DFT results

With r²SCAN, we obtain for Hf4ZrIr5 (space group P4/mmm) (on the lattice of Hf4ZrCo5) a mean distance to the closest neighbouring atom of 2.727 Å and an average first-shell bond length around the Ir site of 2.850 Å.

With GGA-PBEsol, we obtain for InTi$_3$ (space group No. 63) a volume of 17 A^3/atom.

Calculations on GeNb$_2$O$_8$Zr (space group No. 121) with MACE-MPA-0 (machine-learned potential) yield a formation energy of -2.6 eV atom⁻¹.

Calculations on HfPd4Ga3 (space group R-3m) with WC yield a formation energy of -0.7 eV atom⁻¹.

Calculations on U₂N₂Se (space group P3̄m1) with GGA-PBEsol (remark: doubtful) yield a total magnetic moment per atom of 0.7 μB/atom.

With GAM, we obtain for InMg$_5$Pd (space group No. 123) a calculated energy gap of 0.0 eV.

Calculations on C$_6$Cs$_2$FeLiN$_6$ (space group No. 225) with LDA yield a near-Fermi-level density of states (DOS, window half-width ≈ 0.4 eV) of 0.270 states/eV per atom, a spin polarization near the Fermi level of -84.74 % and a largest single-site spin moment (m$_{max}$) of 0.827 μB.

With LDA, we obtain for Si4C3Ge (space group Pm) a near-Fermi-level density of states (DOS, window half-width ≈ 0.2 eV) of 0.125 states/eV per atom.

Calculations on HgS$_5$SeZn$_5$ (space group No. 156) (-0.8% strain applied along the [0001] axis) with HSE yield an average lateral strain of 0.216 %.

With HSE, we obtain for C$_4$MoV$_5$ (space group No. 83) a near-Fermi-level density of states (DOS, window half-width ≈ 0.2 eV) of 0.318 states/eV per atom.

With r²SCAN, we obtain for LaLuO$_3$ (space group No. 156) (ε$_{biax}$ = +0.8% in the (11-20) plane) a volume of 15 A^3/atom.

When NaBaP (P-62m) is measured, the volume is 28.37 Å³/atom (diffraction). Calculations on NaBaP (space group F-43m) with SCAN yield a volume of 33 A^3/atom.

With r²SCAN, we obtain for CuNi$_3$V$_4$ (space group No. 42) (ε$_{biax}$ = +0.75% in the (001) plane) an a-axis length of 4.986 Å, a lattice parameter b of 8.414 Å, a lattice constant c of 9.085 Å, a mass density of 7.727 g/cc, a mean distance to the closest neighbouring atom of 2.488 Å and a distance from copper to the closest atom in its first coordination shell of 2.493 Å.

Calculations on PuGa3 (space group Pm-3m) with LDA yield a volume of 18 A^3/atom.

Calculations on CaPb3 (space group Pm-3m) (-2% biaxial strain in the (001) plane) with GGA-PBEsol yield a lowest optical phonon frequency at Γ (imaginary shown as negative) of 40.22 cm-1.

Calculations on Ta$_5$W$_3$ (space group No. 123) (-2.4% strain applied along the [001] axis) with WC yield a near-Fermi-level density of states (DOS, window half-width ≈ 0.2 eV) of 0.867 states/eV per atom.

With LDA, we obtain for Al$_4$Bi$_3$N (space group No. 38) (at 4 GPa) a volume of 20 A^3/atom.

With HSE, we obtain for NiV$_7$ (space group No. 139) a calculated energy gap of 0.0 eV.

With GLLB-SC, we obtain for O$_6$SeY$_2$ (space group No. 121) (ε$_{biax}$ = -2% in the (110) plane) (remark: doubtful) a hole eff. mass (directional harmonic avg.) of 1.875 m₀.

Calculations on CoCuSe$_2$ (space group No. 115) with r²SCAN+rVV10 (remark: not the ground state) yield a near-Fermi-level density of states (DOS, window half-width ≈ 0.2 eV) of 0.656 states/eV per atom, a Fermi velocity averaged over the Fermi surface of 3.085 10⁵ m/s, a spin polarization near the Fermi level of -16.43 % and a largest single-site spin moment (m$_{max}$) of 2.181 μB.

With rev-vdW-DF2, we obtain for S$_5$TaTe$_3$W$_3$ (space group No. 156) (ε$_{biax}$ = -2.25% in the (0001) plane) a near-Fermi-level density of states (DOS, window half-width ≈ 0.4 eV) of 0.269 states/eV per atom, a strain energy E$_s$ of 15.70 meV/atom and a mean in-plane stress (negative in compression) of -5.523 GPa.

With r²SCAN, we obtain for O$_6$SiSnZn$_2$ (space group No. 146) a Debye temperature (elastic) of 649.0 K.

Calculations on HfCrNb2C4 (space group C2/m) (no spin) with GGA-PBEsol yield a near-Fermi-level density of states (DOS, window half-width ≈ 0.4 eV) of 0.582 states/eV per atom and an energy relative to the FM-initialized state of 167.6 meV per Cr atom.

Calculations on CdS$_3$Sn$_2$ (space group No. 65) (chemically ordered, Amm2) with HSE (remark: doubtful: it includes the strain energy of another functional's geometry) yield a formation energy of -0.4 eV atom⁻¹.

Calculations on Mg$_2$N$_3$Sb (space group No. 15) with PET-OMat-S (machine-learned potential) yield a bulk modulus K of 118 GPa.

With GGA-PBEsol, we obtain for 211 MAX phase AlCV$_2$ (remark: doubtful: the average over energy may be far from the value at the Fermi level itself, and can even change the other way) a near-Fermi-level density of states (DOS, window half-width ≈ 0.2 eV) of 0.548 states/eV per atom.

With r²SCAN, we obtain for Br$_6$Cs$_2$CuIr (space group No. 225) a volume of 29 A^3/atom.

With GGA-PBEsol, we obtain for Cd$_2$S$_3$SeZn$_2$ (space group No. 123) a volume of 19 A^3/atom.

With HLE17, we obtain for Cr$_2$HgO$_4$ (space group No. 141) a calculated E$_g$ (direct) of 2.111 eV.

Calculations on AgAsNa$_2$S$_4$ (space group No. 31) with r²SCAN yield an a-axis length of 7.868 Å, a lattice parameter b of 7.424 Å, a lattice constant c of 6.796 Å, a mass density of 2.987 g/cc and a mean distance to the closest neighbouring atom of 2.354 Å.

With optB88-vdW, we obtain for KLiSn4Br10 (space group I422) (remark: doubtful) an electron effective mass of 0.45 m₀.

Calculations on Ag$_7$AuCd$_2$Sb (space group No. 8) (at the lattice parameters of Ag$_7$AuGa$_2$Sb) with HSE yield a calculated energy gap of 0.0 eV.